Simulation summary

Calculations on AgY2Ge (Amm2) with r2SCAN yield a D(E) averaged from about 0.2 eV below to about 0.2 eV above EF of 0.575 states/eV per atom and a ⟨vF⟩ of 3.005 10⁵ m/s.

With TM, we obtain for ordered PbSi0.25Ge0.75 (P3m1) ((10-10)-plane biaxial strain: -2.25%) a D(E) averaged from about 0.2 eV below to about 0.2 eV above EF of 0.174 states/eV per atom.

With HISS, we obtain for RhGe2 (I4/mcm) a D(E) averaged from about 0.2 eV below to about 0.2 eV above EF of 0.313 states/eV per atom.

Calculations on BiBaAs (P21/m) with PBEsol (remark: doubtful) yield a D(E) averaged from about 0.2 eV below to about 0.2 eV above EF of 0.363 states/eV per atom.

With SOGGA, we obtain for γ′-Ni3Al (Pm-3m) (+3.6% biaxial strain in the (110) plane) a D(E) averaged from about 0.2 eV below to about 0.2 eV above EF of 0.956 states/eV per atom, a ⟨vF⟩ of 2.288 10⁵ m/s, a spin polarization near EF of -40.59 %, a maximum local spin moment of 0.249 μ_B, a strain energy of 33.68 meV/atom and an average in-plane stress (tensile positive) of 13.28 GPa. As measured, unstrained Ni3Al (cubic Cu3Au type (L1_2), Pm-3m) has an ordered moment of 0.075 μB (for Ni, magnetisation).

Calculations on Co2C (Pnnm) with HSE06 yield a D(E) averaged from about 0.2 eV below to about 0.2 eV above EF of 0.475 states/eV per atom.

Calculations on ordered Sn0.375Si0.125Ge0.5 (Amm2) with rev-vdW-DF2 yield a D(E) averaged from about 0.2 eV below to about 0.2 eV above EF of 0.100 states/eV per atom.

Calculations on ZrHf3N (Pm-3m) with WC+SOC yield a D(E) averaged from about 0.2 eV below to about 0.2 eV above EF of 0.835 states/eV per atom.

Calculations on Nb2CrMn (Fm-3m) (-2% uniaxial strain along [001]) with HISS yield a D(E) averaged from about 0.2 eV below to about 0.2 eV above EF of 0.480 states/eV per atom, a ⟨vF⟩ of 6.090 10⁵ m/s, a strain energy of 8.001 meV/atom and a uniaxial normal stress (compression negative) of -8.778 GPa.

Calculations on AlGa3N3As (Pm) ((001)-plane biaxial strain: -1.2%) with PBEsol yield a D(E) averaged from about 0.2 eV below to about 0.2 eV above EF of 0.068 states/eV per atom, a strain energy of 3.235 meV/atom and an average in-plane stress (tensile positive) of -3.188 GPa.

Calculations on MoNa2Br6 (R-3) with rVV10 yield a D(E) averaged from about 0.2 eV below to about 0.2 eV above EF of 0.604 states/eV per atom, a spin polarization near EF of 100 % and a maximum local spin moment of 1.661 μ_B.

Calculations on CuRhHfSi2 (I-4m2) with BEEF-vdW yield a D(E) averaged from about 0.2 eV below to about 0.2 eV above EF of 0.434 states/eV per atom.